Computed values

Ta3NaK2O9 [P-3m1] was studied in DFT (PBEsol) (remark: without LO-TO splitting), where its highest Γ-point phonon frequency equals 913 cm^-1.
RbIn2ClBr2 [I4/mmm] (on the lattice of KIn2ClBr2) was studied in HSE06 hybrid DFT (remark: without LO-TO splitting), where its highest Γ-point phonon frequency equals 116 cm^-1.
Within r2SCAN meta-GGA, PdNi5 [R32] (remark: without LO-TO splitting) is found to have a highest Γ-point phonon frequency of 276 cm^-1.
Within HSE06 hybrid DFT, PtGdMgGe2 [I-4m2] (remark: without LO-TO splitting) is found to have a highest Γ-point phonon frequency of 315 cm^-1.
Within DFT (PBEsol), AlCu2Ti [P4mm] (remark: without LO-TO splitting) is found to have a highest Γ-point phonon frequency of 312 cm^-1.
Experimentally, CuAlO2 (delafossite, R-3m) at ambient pressure has a highest zone-centre phonon of 767 cm⁻¹ (powder, Raman spectroscopy). Within DFT (PBEsol), 2H-copper aluminum oxide (at 4 GPa) (remark: without LO-TO splitting) is found to have a highest Γ-point phonon frequency of 853 cm^-1.
Within DFT (PBEsol), Zn2Ni4ScYSr2 [C222] (on the lattice of Sr2YScPt4Zn2) (remark: without LO-TO splitting) is found to have a highest Γ-point phonon frequency of 188 cm^-1.
Al6As5Sb [Pmm2] was studied in GFN1-xTB (tight binding) (remark: without LO-TO splitting), where its highest Γ-point phonon frequency equals 372 cm^-1.
Within HSE06 hybrid DFT, InNa4I5 [Immm] (on the lattice of Na4AgI5) (remark: without LO-TO splitting) is found to have a highest Γ-point phonon frequency of 168 cm^-1.
Within PET-OMat-S (machine-learned potential), HfLaC [Pmmn] (remark: without LO-TO splitting) is found to have a highest Γ-point phonon frequency of 504 cm^-1.
ordered CaS0.25Se0.75 [P4/mmm] was studied in r2SCAN meta-GGA (remark: without LO-TO splitting), where its highest Γ-point phonon frequency equals 266 cm^-1.
Within HISS, NiPt2Co [P4/mmm] (remark: doubtful; without LO-TO splitting) is found to have a highest Γ-point phonon frequency of 241 cm^-1.
Experimentally, Sn (alpha (diamond cubic), Fd-3m) has a highest zone-centre phonon of 196.7 cm⁻¹ (film, 300 K, Raman mapping). α-tin [Fd-3m] (+0.5% biaxial strain in the (110) plane) was studied in PET-OMat-S (machine-learned potential) (remark: without LO-TO splitting), where its highest Γ-point phonon frequency equals 177 cm^-1.
TaPdCu [P-6m2] was studied in MACE-MPA-0 (machine-learned potential) (remark: without LO-TO splitting), where its highest Γ-point phonon frequency equals 230 cm^-1.
Within HSE06 hybrid DFT, ordered Mo0.25W0.75 [Immm] (-2% biaxial strain in the (010) plane) (remark: without LO-TO splitting) is found to have a highest Γ-point phonon frequency of 283 cm^-1.
HfMo2O8 (hafnium molybdate) [P-3m1] (-2.4% biaxial strain in the (0001) plane) was studied in rVV10 (remark: without LO-TO splitting), where its highest Γ-point phonon frequency equals 1002 cm^-1.